tetragonal Pt₅Y₂P₂ (P4/mmm), lattice parameters set to Y₂Rh₅P₂ values
functional: r2SCAN+rVV10
electronic density of states near the Fermi level (within about 0.2 eV): 0.291 states/eV per atom

orthorhombic VRu₂O₆ (Cmmm)
functional: rMS-RPBEl
remark: doubtful: it includes the strain energy of another functional's geometry
formation energy per atom: -1.27 eV/atom

GaB2 (P6/mmm)
functional: MACE-MPA-0 (machine-learned potential)
B_0: 209 GPa

Na4CuBr5 (R3m)
functional: DFT-LDA
formation energy per atom: -1.55 eV/atom

Fr3HBr2 (P-3m1)
functional: r²SCAN
remark: doubtful
harmonic average of the effective mass of holes over crystal directions: 7.172 m_e

triclinic SnGe₂C₃Si₂ (P1), (001)-plane biaxial strain: -2.4%
functional: N12
theoretical bandgap: 0.00 eV

GeSiC (I-4m2), +3% biaxial strain in the (001) plane
functional: GFN1-xTB (tight binding)
volume: 15.5 Å3/atom

tetragonal SnInMgSb (P4mm), +1.5% strain applied along the [001] axis
functional: HSE
remark: doubtful
electronic density of states near the Fermi level (within about 0.2 eV): 0.400 states/eV per atom
average Fermi velocity: 9.589 10⁵ m/s

orthorhombic CSi₄ (Imm2)
functional: r²SCAN
lattice constant a: 3.499 Å
unit-cell edge length b: 17.63 Å
c lattice constant: 5.044 Å
mass per unit volume: 2.655 g cm⁻³
mean NN distance: 2.051 Å
min. C–1NN distance: 1.911 Å

Fe3GaIn2 (P4/mmm)
functional: HSE
highest spin magnetic moment among all atomic sites: 2.876 Bohr magnetons

tetragonal Al₆MoNb (P4/mmm)
functional: r²SCAN
lattice constant a: 3.809 Å
c lattice constant: 8.443 Å
mass per unit volume: 4.754 g cm⁻³
mean NN distance: 2.694 Å
min. Mo–1NN distance: 2.694 Å
distance from molybdenum to the furthest atom in its first coordination sphere: 2.822 Å

tetragonal NbTl₂SCl₅ (I4mm)
functional: PBEsol+DMFT
maximum long-time d-shell magnetic moment in the paramagnetic phase: 0.000 Bohr magnetons
largest instantaneous d-shell magnetic moment: 1.558 Bohr magnetons

tetragonal Sn₂HgMgAs₄ (I-4)
functional: r²SCAN
Hill-averaged shear modulus G_H: 25.19 GPa
Young's modulus (Voigt–Reuss–Hill average): 65.47 GPa
C11: 76.18 GPa
C12: 44.01 GPa
C13: 43.81 GPa
C33: 74.68 GPa

CaTe (Pm-3m)
functional: SevenNet-l3i5 (machine-learned potential)
volume: 30.3 Å3/atom
measured: CaTe (Fm-3m): volume = 31.93 Å³/atom (diffraction)

CuSnS3 (P21/m)
functional: vdW-DF-C09
remark: doubtful: it includes the strain energy of another functional's geometry
formation energy per atom: -0.30 eV/atom

hexagonal Ni₃PdSi₂ (P-6m2)
functional: GGA-PBEsol
volume: 11.6 Å3/atom

orthorhombic Nb₂BaO₆ (Pmma), (010)-plane biaxial strain: -1.6%
functional: HSE
theoretical direct gap E_g,dir: 3.828 eV
measured: unstrained Nb2BaO6 (C2221): band gap = 3.77 eV (powder, diffuse reflectance)

MgPt5Sn (P4/mmm)
functional: HISS
theoretical bandgap: 0.00 eV

orthorhombic Pt₂NbW (Cmmm)
functional: HSE
electronic density of states near the Fermi level (within about 0.2 eV): 0.541 states/eV per atom
average Fermi velocity: 5.563 10⁵ m/s

orthorhombic Sc₄PSeS₂ (Cmmm)
functional: r²SCAN
mass per unit volume: 3.911 g cm⁻³
mean NN distance: 2.603 Å

orthorhombic Ni₂Co₃AgTa₂ (Cmmm)
functional: mBEEF
electronic density of states near the Fermi level (within about 0.2 eV): 0.332 states/eV per atom

rhombohedral SiAl₂C (R-3m)
functional: GGA-PBEsol
C13: 44.84 GPa
C33: 348.2 GPa
C44: 8.48 GPa
Hill-averaged Poisson ratio: 0.337

orthorhombic YMgNO (Pca2₁), lattice parameters set to MgLaNO values
functional: DFT-LDA
theoretical direct gap E_g,dir: 2.127 eV

TaPd9Ga2 (I4/mmm), I4/mmm order with 56% unlike pairs
functional: PET-OMat-S (machine-learned potential)
volume: 15.3 Å3/atom